1T-SnSSe | HSE06+D3(BJ) | calculated band-gap energy 1.66 eV; vs experiment: SnSSe (alloy, P-3m1): band gap 1.59 eV (nanostructure, diffuse reflectance)
In2Al4P3As3 [P3m1], +2% biaxial strain in the (0001) plane | GGA-PBEsol | E(ε) − E(0) 8.565 meV/atom | average in-plane stress (tensile positive) 2.873 GPa
hcp ruthenium metal [P6_3/mmc], -1.5% uniaxial strain along [0001] | r²SCAN | calculated band-gap energy 0.00 eV; vs experiment: unstrained Ru (hexagonal, P63/mmc): band gap 0 eV (a metal, no gap)
AgPSe [Pnma] | PET-OMAD-S (machine-learned potential) | bulk modulus B 58 GPa
TiRuC [Pmn21] | PBEsol+DMFT | calculated band-gap energy 0.00 eV
AlGa3P2Sb2 [Cmm2], +4.5% uniaxial strain along [001], other dimensions held | rVV10+SOC | lowest zone-center optical phonon frequency (negative if imaginary) 66.18 cm^-1
Ba2CrNbO6 (barium chromium niobium oxide) [Fm-3m] | r²SCAN (remark: not the ground state) | V/N 13.1 Å3/atom
Mg2ZnIn intermetallic [Cmmm] | GGA-PBEsol | V/N 20.0 Å3/atom
HfTiGe4 (hafnium titanium germanide) [Amm2] | PET-OMat-S (machine-learned potential) | V/N 17.3 Å3/atom
SnPbGe3Si3 [Pm], +1.6% biaxial strain in the (001) plane, other dimensions held | r²SCAN | lowest zone-center optical phonon frequency (negative if imaginary) 45.19 cm^-1
Sc3RuCu2 intermetallic [P4/mmm] | PET-OMat-S (machine-learned potential) | ΔHf -0.41 eV/atom
ZrZn5 intermetallic [P2/m] | LDA | DOS near EF (about ±0.4 eV) 0.397 states/eV per atom
MnCo4Tl2In intermetallic [Pmmm] | GGA-PBEsol | crystallographic density Dx 11.85 g/cm^3 | average nearest-neighbor distance ⟨dNN⟩ 2.574 angstrom | a-axis lattice constant 3.134 angstrom | lattice parameter b 4.257 angstrom | cell length c 8.554 angstrom | Tl-site bond length averaged over the 14 nearest neighbours 2.823 angstrom
BaAu2As2 (barium gold arsenide) [P2_1/m] | PET-OMat-S (machine-learned potential) (remark: without LO-TO splitting) | highest-frequency Γ mode without LO–TO splitting 168 cm^-1
CoB [Pnma], +4.5% shear strain between [001] and [010] | PBEsol+DMFT | calculated band-gap energy 0.00 eV; vs experiment: unstrained CoB (Pnma): band gap 0 eV (a metal, no gap)
NbTaSi2As2 [P4mm] | GGA-PBEsol (remark: without LO-TO splitting) | highest-frequency Γ mode without LO–TO splitting 429 cm^-1
ScYN2 (scandium yttrium nitride) [P-3m1] | PET-OMAD-S (machine-learned potential) | ΔHf -1.94 eV/atom
NaRbSb2S4 [C2] | r²SCAN | direction-averaged hole mass mh (harmonic mean) 0.861 m0
MoPt2-type Pt2W, -0.75% uniaxial strain along [100] | r²SCAN | a-axis lattice constant 2.750 angstrom | lattice parameter b 3.973 angstrom | cell length c 8.300 angstrom | crystallographic density Dx 21.02 g/cm^3 | average nearest-neighbor distance ⟨dNN⟩ 2.722 angstrom | smallest first-neighbour distance of tungsten 2.750 angstrom
Mg7BeSe8 (magnesium beryllium selenide) [P3m1] | PET-OMat-S+D3(BJ) (machine-learned potential) | bulk modulus B 52 GPa
AlInTlAgF6 [F-43m] | HSE | Γ-point frequency of the computational cell's topmost phonon branch 544.3 cm^-1
Sc3SnC [Pm-3m] | HSE | calculated band-gap energy 0.00 eV
Ca4RbKCs2Sb4 [I4mm] | LDA | bulk modulus B 22 GPa
MoRu3 intermetallic [Pmm2] | LDA | DOS near EF (about ±0.2 eV) 0.917 states/eV per atom | ⟨vF⟩ 4.470 10⁵ m/s